Calculated properties

the study of a defect (r2SCAN, along one configuration coordinate) predicts that Mn_{Fe} in FeP4Si6 [P1] has a width of the acceptor-related luminescence band at room temperature of 0.22 eV and a Huang-Rhys factor of the defect of 3.5. PBEsol gives the B3PtV(131) surface [Cmcm] a work function Φ of 5.04 eV. r2SCAN+rVV10 predicts that IS2SnY [Pnma] has an E_form of -1.40 eV/atom. r2SCAN gives Sc12Co2IrInSi2 [Immm] a G of 53 GPa and a Young's modulus of elasticity of 132 GPa. r2SCAN predicts that the Ga3Si10Th8Zn5(001) surface [Amm2] has an adsorption energy of intact H2 (r²SCAN) of -0.12 eV. r2SCAN predicts that Li3Mg2Ni2 [R-3m] has an atomic volume of 14.5 A^3/atom. r2SCAN predicts that Cu4Si4Y3 [Immm] has a theoretical Eg of 0.00 eV. HSE06 gives CuLi11Mo6O24 [P1] (carriers: holes) (remark: or more) a smallest eigenvalue of the HSE06 hole effective mass tensor of 50.00 mₑ and a HSE06 hole effective mass along the heaviest direction of 50 mₑ. r2SCAN+rVV10 predicts that As2O4Zn [P42/mbc] has an E_form of -1.42 eV/atom. r2SCAN gives MoN2Na [P63/mmc] a density of 5.58 g cm⁻³, a formation energy ΔEcp relative to the most competing phases of 56 meV per atom, a cohesive energy (E_coh) of 4.55 eV/atom and an electronic DOS g(EF) of 0.49 per eV per atom. r2SCAN gives the Ga2MgN4Si(102) surface [I-42m] an IP of 5.28 eV. r2SCAN+U+rVV10 predicts that Cu4O15Se4 [Pm] has an E_form of -0.76 eV/atom. r2SCAN+rVV10 gives In3S2Se [Cmcm] an atomic volume of 27.5 A^3/atom. r2SCAN predicts that ordered Mg0.25Cd0.5Zn0.25Te [P-4m2] has a G of 16 GPa and a Young's modulus of elasticity of 42 GPa. HSE06 predicts that MoO3-II [P21/m] has a theoretical minimum vertical gap between the valence and conduction bands of 4.04 eV and a theoretical band-gap energy (incl. SOC) of 3.06 eV. When MoO3 (Pnma) is measured, the optical gap is 3.05 eV (direct edge, optical spectra). When MoO3 (orthorhombic alpha-MoO3, Pnma) is measured, the smallest direct gap is 3.2 eV (nanostructure, diffuse reflectance spectroscopy). r2SCAN+rVV10 predicts that SiTe2 [P21/c] has an atomic volume of 35.5 A^3/atom. r2SCAN predicts that As2Ge2Ir4KNi2Si2Sr2 [I4/mmm] has a density of 8.38 g cm⁻³, a formation energy ΔEcp relative to the most competing phases of 57 meV per atom, a cohesive energy (E_coh) of 5.01 eV/atom and an electronic DOS g(EF) of 0.37 per eV per atom. r2SCAN predicts that HfO8Sn3 [P2/c] has a bulk modulus B of 199 GPa. r2SCAN predicts that CoCuS2 [I-42d] has a maximum local magnetic moment of 2.06 Bohr magnetons, a magnetic polarization J of 0.00 T, a spin polarization ratio at the Fermi energy (absolute value) of 0.00 % and an energy gain of the FM state over the most stable alternative spin configuration of -36 meV per magnetic atom. evGW0 gives InLiMg14S15Se [P2/m] a theoretical Eg of 3.66 eV. r2SCAN gives the AuCu3-type LaPb3(111) surface a γ_surf of 0.50 J/m^2. r2SCAN predicts that AlNTi2 [P63/mmc] has a density of 4.34 g cm⁻³, a formation energy ΔEcp relative to the most competing phases of -41 meV per atom, a cohesive energy (E_coh) of 5.73 eV/atom and an electronic DOS g(EF) of 0.46 per eV per atom. Measurements on it find a density of 4.29 g/cm³ (H phase, from X-ray lattice parameters). r2SCAN+rVV10 gives ordered Bi2Te0.5S2.5 [P2/m] a G of 20 GPa and a Young's modulus of elasticity of 50 GPa. r2SCAN+U gives the Ni2O7Y2(110) surface [Fd-3m] (no spin) a γ_surf of 1.98 J/m^2. r2SCAN+rVV10 gives KCa4Hg2GaC16 [P-3m1] a net spin moment of 0.00 μB/atom. RPBE predicts that the (110) surface of antiperovskite Sr3PbO [Pm-3m] has a RPBE-calculated nitrogen adsorption energy ΔE_N* of 0.68 eV. r2SCAN gives Cu3NdNi4O12 [Immm] (remark: 4f moments left out) a maximum local magnetic moment of 0.71 Bohr magnetons, a magnetic polarization J of 0.12 T, a spin polarization ratio at the Fermi energy (absolute value) of 100 % and an energy gain of the FM state over the most stable alternative spin configuration of -15 meV per magnetic atom. r2SCAN+rVV10 predicts that CdSn2O2(PO4)2 [P21/c] has a density of 5.07 g cm⁻³, a formation energy ΔEcp relative to the most competing phases of 51 meV per atom and a cohesive energy (E_coh) of 4.99 eV/atom. r2SCAN+rVV10 predicts that I2Na2SrTe [Pmmn] has a net spin moment of 0.00 μB/atom. HSE06 gives B2CsNbO6 [Pmn21] a theoretical minimum vertical gap between the valence and conduction bands of 5.09 eV and a theoretical band-gap energy (incl. SOC) of 4.81 eV. r2SCAN predicts that AcS [Fm-3m] (no spin) has a density of 7.59 g cm⁻³, a cohesive energy (E_coh) of 5.54 eV/atom and an electronic DOS g(EF) of 0.535 per eV per atom. r2SCAN gives the (112) surface of scheelite-type CaMoO4 [I41/a] a γ_surf of 0.63 J/m^2.